Computed values

At the GGA-PBEsol level, CaPbS₂ [R-3m] shows an atomic volume of 24.2 Å³/atom.
At the GGA-PBEsol level, ZrTiO4 [I-4m2] shows an atomic volume of 12.8 Å³/atom.
At the LDA+U level, BaCaZrTiO₆ [F-43m] shows an atomic volume of 12.8 Å³/atom.
According to GGA-PBEsol, YSc₇In₄N₁₂ [I4mm] has an atomic volume of 11.9 Å³/atom.
At the GGA-PBEsol level, ordered W₀.₆Mo₀.₄ [Fmmm] shows an atomic volume of 15.6 Å³/atom.
At the PET-OMat-S (machine-learned potential) level, beta1-Cu₃Al [Fm-3m] shows an atomic volume of 12.4 Å³/atom.
At the GGA-PBE level, zinc-blende GaAs [F-43m] shows an atomic volume of 24.0 Å³/atom. Experimentally, GaAs (F-43m) has a volume of 22.59 Å³/atom (diffraction).
According to GGA-PBEsol, MnFeNi [P3m1] has an atomic volume of 10.2 Å³/atom.
According to PET-OMAD-S (machine-learned potential), KTlF₃ [Fm-3m] has an atomic volume of 20.9 Å³/atom.
According to MACE-MPA-0+D3(BJ) (machine-learned potential), rock-salt SrSe [Fm-3m] has an atomic volume of 30.1 Å³/atom. Experiment gives it a volume of 30.23 Å³/atom (diffraction).
According to SevenNet-l3i5 (machine-learned potential), ordered Sn₀.₀₆₂₅Si₀.₂₅Ge₀.₆₈₇₅ [Pm] has an atomic volume of 23.6 Å³/atom.
At the MACE-MPA-0 (machine-learned potential) level, FeB [Pnma] shows an atomic volume of 7.8 Å³/atom. In the lab, it shows a volume of 8.23 Å³/atom (300 K, diffraction).
According to GGA-PBEsol, Si3Ge3N8 [R-3m] has an atomic volume of 9.1 Å³/atom.
According to GGA-PBEsol, CdHg₂Te₃ [Imm2] has an atomic volume of 34.5 Å³/atom.
According to GGA-PBE, ordered Sn₀.₅Si₀.₅O₂ [Pmn2₁] has an atomic volume of 10.4 Å³/atom.
According to GGA-PBE, SnPbSe₂ [P4/mmm] has an atomic volume of 28.9 Å³/atom.